Computed values

compound, symmetry, case, theory, remark, result, observed
Cu4Ni, I4/m, using the TiCu4 cell parameters, PET-OMat-S (machine-learned potential), -, lowest optical phonon at the zone centre (negative if imaginary) 132.5 cm⁻¹, -
Mo3NbTaW, Cmm2, -, r²SCAN, -, formation energy -0.1 eV per atom, -
Fe2PbI6, C2/m, -, HSE06, -, largest spin moment on one atom 3.677 μB, -
RhW3, Immm, -, PET-OMat-S (machine-learned potential), -, lowest optical phonon at the zone centre (negative if imaginary) 71.90 cm⁻¹, -
LiH2PO3S, Cm, -, PBEsol, -, volume 12 Å³ per atom, -
Hg5S2SeTe2, R3m, -, r²SCAN, -, density 7.658 g/cm³; mean distance to the nearest neighbour 2.666 Å; lattice constant a 4.410 Å; lattice constant c 54.13 Å; mean distance from the Hg site to its 4 nearest neighbours 2.707 Å, -
PbSn4S5, C2/m, on the lattice of PbSn4Se5, HSE06, -, computed band gap 0.4 eV, -
Au2Cs3I, Immm, -, MACE-MPA-0+D3(BJ) (machine-learned potential), -, bulk modulus 10 GPa, -
SrSc2O4 (strontium scandate), Ama2, -, r²SCAN, -, electron effective mass 0.56 electron masses, -
MgO (magnesium monoxide), Fm-3m, +0.8% uniaxial deformation along [110], PBEsol, without LO-TO splitting, highest zone-center phonon 396 cm⁻¹, "unstrained MgO (rocksalt, Fm-3m): highest zone-centre phonon = 396 cm⁻¹ (single crystal, 300 K, infrared spectroscopic ellipsometry)"
Zn2SSe, I-42d, -, MACE-MPA-0 (machine-learned potential), -, highest zone-centre vibration of the computed cell 286.2 cm⁻¹, -
RuCu2, Immm, -, MS1, -, volume 12 Å³ per atom, -